## ScNi2Si2 (I4/mmm)
r2SCAN meta-GGA results
average energy of a set of vacancies: 1.78 eV

## LiAlSe2 (I-42d), (110) slab
r2SCAN+rVV10 results
E_surf: 0.7 J/m²

## orthorhombic MgSiN2 (Pna21)
r2SCAN meta-GGA results
computed E_gap: 4.8 eV
experimental value: band gap = 5.6 eV (wurtzite-type superstructure, orthorhombic, powder, X-ray absorption and emission spectroscopy)

## Ti6ON5 (C2/m)
r2SCAN+rVV10 results
volume: 9 Å3/atom

## Mn3Ga9Si (P6_3/mmc)
r2SCAN meta-GGA results
magnetic moment: 0.0 Bohr magnetons per atom

## Ti5S2 (C2/c)
r2SCAN meta-GGA results
B0: 144 GPa

## Li3Cu8 (P-1), (10-1) slab
r2SCAN meta-GGA results
WF: 3.0 eV

## ScNiC2 (P4/nmm)
r2SCAN meta-GGA results
volume: 10 Å3/atom

## AgMg2AlS4 (I-42m)
r2SCAN+rVV10 results
computed E_gap: 2.9 eV

## Ba2Sr5B4S13 (C2/c)
r2SCAN+rVV10 results
volume: 23 Å3/atom

## CdBeSe2 (Pna2_1)
a hybrid's calculation of manganese's light (HSE06 ΔSCF on r2SCAN+U's structure, scaled to measurement) results
Mn²⁺ emission energy: 2.158 eV

## Ca2HgSe3 (Cc)
r2SCAN+rVV10 results
formation enthalpy: -1.4 eV per atom